- beta-Sn (space group I41/amd), +2.25% shear strain between [110] and [001]: revTPSS density of electronic states g(E) within roughly 0.2 eV on either side of the Fermi level 0.458 states/eV per atom, average vF 13.03 10⁵ m/s, strain energy 0.817 meV/atom, shear stress τ 0.450 GPa
- 1T-VS2: HSE06+D3(BJ) density of electronic states g(E) within roughly 0.2 eV on either side of the Fermi level 0.448 states/eV per atom
- WMo3CrC5 (space group Amm2): PET-OMat-S (machine-learned potential) Voigt–Reuss–Hill shear modulus 238.6 GPa, modulus of elasticity (Hill average) 582.4 GPa, polycrystalline Poisson's ratio ν (Hill average) 0.221, longitudinal wave velocity of the polycrystalline aggregate 8.296 km s⁻¹, polycrystalline transverse sound velocity 4.966 km s⁻¹, Debye temperature ΘD from the average sound velocity 758.8 K
- C10H16N2O2 (space group P-1, No. 2), at 0.5 GPa: GW (G₀W₀@PBEsol) computed electronic band gap 5.2 eV
- Nb3MoRu2 (space group P4/mmm, No. 123), +1.5% [001] uniaxial strain, lateral dimensions fixed: WC reflectivity at 589 nm 65.34 %, n at 589 nm 4.091, extinction coefficient k at 589 nm 4.615, n at 193 nm 0.848, extinction coefficient k at 193 nm 2.954
- TaAg (space group Pm-3m, No. 221): PET-OMat-S (machine-learned potential) E_form 0.6 eV/atom
- L12 Cu3Au: r2SCAN-L volume 13 A^3/atom [experiment: volume = 13.08 Å³/atom (diffraction)]
- Na2YSbO4 (space group P2/m, No. 10): PBEsol CBM effective mass 0.43 mₑ
- UNBr (space group P4/nmm, No. 129): rVV10+SOC (remark: doubtful) density of electronic states g(E) within roughly 0.2 eV on either side of the Fermi level 1.007 states/eV per atom
- Tl2PbBr4 (space group C2/m, No. 12), -1.2% [100] uniaxial strain: mBEEF computed electronic band gap 2.7 eV
- Hf4SnS10 (space group C2/m): r2SCAN+D3(BJ) CBM effective mass 0.57 mₑ
- Pb7S3SeTe3 (space group R3m, No. 160), (10-10) biaxial strain, ε = -1.5%: SevenNet-0 (machine-learned potential) strain energy 2.496 meV/atom, half-trace of the in-plane stress tensor (compression negative) -0.866 GPa
- hcp Ru, -0.75% [11-20] uniaxial strain: WC density of electronic states g(E) within roughly 0.2 eV on either side of the Fermi level 0.809 states/eV per atom, average vF 6.502 10⁵ m/s, strain energy 1.313 meV/atom, uniaxial stress (tension positive) -4.080 GPa
- scheelite-type CaMoO4, (100)-plane biaxial strain: +1.6%, cell clamped out of plane: SevenNet-0 (machine-learned potential) strain energy 3.192 meV/atom, half-trace of the in-plane stress tensor (compression negative) 2.261 GPa
- KNa5As2 (space group Immm, No. 71): BEEF-vdW (remark: without LO-TO splitting) maximum zone-center phonon frequency (no LO-TO splitting) 266 cm^-1
- AuZnAs (space group P63mc): PBEsol (remark: without LO-TO splitting) maximum zone-center phonon frequency (no LO-TO splitting) 232 cm^-1